DFT results

crystal & symmetry & method & remark & calculated band gap [eV] & experimental value \\
\hline
C10H18O4Sn2 & P-1 & DFT-HSE06 & - & 4.46 & - \\
BiS2 & C2/m & DFT-HSE06 & - & 1.69 & optical gap = 1.1 eV (at an unstated temperature, by UV-Vis-NIR spectroscopy) \\
Zn3In2Se6 & R3 & DFT-HSE06 & - & 1.89 & - \\
pyrochlore Nd2Pt2O7 & - & GW (G0W0@r²SCAN) & 4f levels left out & 2.63 & - \\